Computed values

Task: estimate the PET-OMat-S (machine-learned potential) result for AgAuGe4P4 (space group P2/c, no. 13).
Answer: formation energy per atom 0.14 eV atom⁻¹

Q: What does DFT (PBEsol) give for Sc3GeN (space group Pm-3m) (at 6 GPa)?
A: The average volume per atom is 15.3 A^3/atom.

Q: What does HSE06 hybrid DFT give for CaSr2Se3 (space group Cmcm, no. 63) (applied [001]–[010] shear of +1.12%)?
A: The calculated energy gap is 2.63 eV.

Q: What does HSE06+D3(BJ) give for C6H8I4Hg2N2 (space group P-1)?
A: The incompressibility is 10 GPa.

Q: What does N12-SX give for C12H12Br2Cl2CuN2 (space group P-1, no. 2) ((001) in-plane biaxial strain of +1.5%)?
A: The net magnetic moment μ is 0.03 μB/atom.

Q: What does DFT (PBEsol) give for InBi2 (space group P6/mmm)?
A: The incompressibility is 50 GPa.

Q: What does r2SCAN meta-GGA give for ZnPdY2O6 (space group R-3, no. 148)?
A: The directionally averaged hole effective mass (harmonic mean) is 1.739 mₑ.

Q: What does HSE06 hybrid DFT give for CuPS3 (space group P42/mnm, no. 136) (under 1 GPa pressure)?
A: The a-axis length is 5.314 Å, the c-axis lattice parameter is 14.89 Å, the mass density is 3.012 g/cm^3, the mean NN distance is 2.081 Å, the shortest bond length from P to its first coordination sphere is 2.001 Å and the d_max from P to its first coordination shell is 2.100 Å.
In the lab, CuPS3 (P42/mnm) at ambient pressure shows a = 5.256, c = 15.066 Å (X-ray diffraction).

Task: estimate the HSE06@PBE result for LuY3La2O9 (space group P3m1, no. 156).
Answer: calculated direct gap E_g,dir 5.777 eV

Q: What does DFT (PBEsol) give for TiZnCd2 (space group P4/mmm) (on the lattice of TiZnIn2)?
A: The mean NN distance is 2.935 Å and the ⟨d⟩ from the Cd site to its 12 NNs is 2.949 Å.

Task: estimate the DFT (PBEsol) result for Al5NiFe4 (space group P4/mmm, no. 123).
Answer: average volume per atom 11.5 A^3/atom

Task: estimate the r2SCAN meta-GGA result for CoFePd2 (space group Imm2, no. 44) (remark: doubtful: it relaxed to a cell whose proportions differ from the given one's by over 8%).
Answer: net magnetic moment μ 1.47 μB/atom

Task: estimate the LDA+U result for C14H8Fe2N6O4S4 (space group P-1, no. 2) (under 8 GPa pressure).
Answer: net magnetic moment μ 0.05 μB/atom

Q: What does BEEF-vdW give for C16H22Br6F2N2Sn (space group P-1, no. 2)?
A: The calculated energy gap is 1.93 eV.
Experiment gives C16H22Br6F2N2Sn (P-1) an optical gap of 2.58 eV.

Task: estimate the GAM result for Ta8CP3 (space group P422, no. 89).
Answer: average volume per atom 14.2 A^3/atom

Task: estimate the DFT (PBEsol) result for CrNiF6 (space group R-3) (-3% biaxial strain in the (0001) plane, other dimensions held).
Answer: net magnetic moment μ 0.00 μB/atom

Task: estimate the r2SCAN meta-GGA result for Ag2GeSTe2 (space group Cmc21, no. 36) (+1.6% axial strain along [100] at fixed cross-section).
Answer: calculated energy gap 0.21 eV

Task: estimate the DFT (PBEsol) result for ScZrTaO6 (space group P-31c).
Answer: formation energy per atom -3.26 eV atom⁻¹

Task: estimate the r2SCAN meta-GGA result for Ir6WMoGe8 (space group R3, no. 146) (under 4 GPa pressure).
Answer: D(E) averaged from about 0.4 eV below to about 0.4 eV above E_F 0.440 states/eV per atom

Q: What does SevenNet-0 (machine-learned potential) give for CoRu7 (space group R-3m, no. 166)?
A: The average volume per atom is 13.5 A^3/atom.

Q: What does MS1 give for Nb2TaBa4LiO12 (space group I4/mmm, no. 139) (remark: doubtful: it includes the strain energy of another functional's geometry)?
A: The formation energy per atom is -3.00 eV atom⁻¹.

Q: What does MACE-MPA-0 (machine-learned potential) give for TiPdSi (space group Pnma)?
A: The average volume per atom is 14.9 A^3/atom.

Task: estimate the HSE06 hybrid DFT result for NiPtGe2 (space group P21/m).
Answer: D(E) averaged from about 0.2 eV below to about 0.2 eV above E_F 0.177 states/eV per atom

Task: estimate the WC result for AuSb3O6 (space group P2/m, no. 10) (under 10 GPa pressure) (remark: doubtful).
Answer: directionally averaged hole effective mass (harmonic mean) 2.014 mₑ

Q: What does r²SCAN+D3(BJ) give for alpha-oxygen (space group C2/m, no. 12) (relaxed from C2/m)?
A: The shortest O–X distance (X any atom) is 1.206 Å.

Task: estimate the r2SCAN meta-GGA result for Pb2SnTeO4Br2 (space group Amm2, no. 38) ((100) in-plane biaxial strain of +1.2%).
Answer: average volume per atom 20.8 A^3/atom

Task: estimate the HISS result for SnAlRu3Y (space group P6/mmm, no. 191) (remark: doubtful: it includes the strain energy of another functional's geometry).
Answer: configurational energy (P-6m2 ordering taken as zero) -17.53 meV per atom

Q: What does r²SCAN+D3(BJ) give for C4H12I2CuN20 (space group P4nc, no. 104)?
A: The average volume per atom is 12.2 A^3/atom.

Q: What does rSCAN give for Fe2TeS6 (space group P42/mnm, no. 136) (under 10 GPa pressure)?
A: The net magnetic moment μ is 0.41 μB/atom.

Q: What does r2SCAN meta-GGA give for AlAuV4B2 (space group P-6m2, no. 187) (with the lattice vectors of V4AuAlC2)?
A: The D(E) averaged from about 0.2 eV below to about 0.2 eV above E_F is 0.405 states/eV per atom, the G_VRH is 110.3 GPa, the isotropic Young's modulus in the Voigt–Reuss–Hill (VRH) scheme is 281.8 GPa, the C11 is 347.5 GPa, the C12 is 138.0 GPa and the C13 is 139.9 GPa.

Q: What does DFT (PBEsol) give for Pd5Si2 (space group C2/c, no. 15)?
A: The average volume per atom is 14.4 A^3/atom.

Task: estimate the DFT (PBEsol) result for GaPt2Sc (space group P4/mmm, no. 123).
Answer: C33 339.2 GPa, C44 47.22 GPa, isotropic Poisson ratio (VRH) 0.364, speed of sound (longitudinal, polycrystalline) 4.265 km/s, transverse wave speed c_T in a polycrystalline solid 1.971 km/s and Debye temperature from elastic constants 262.4 K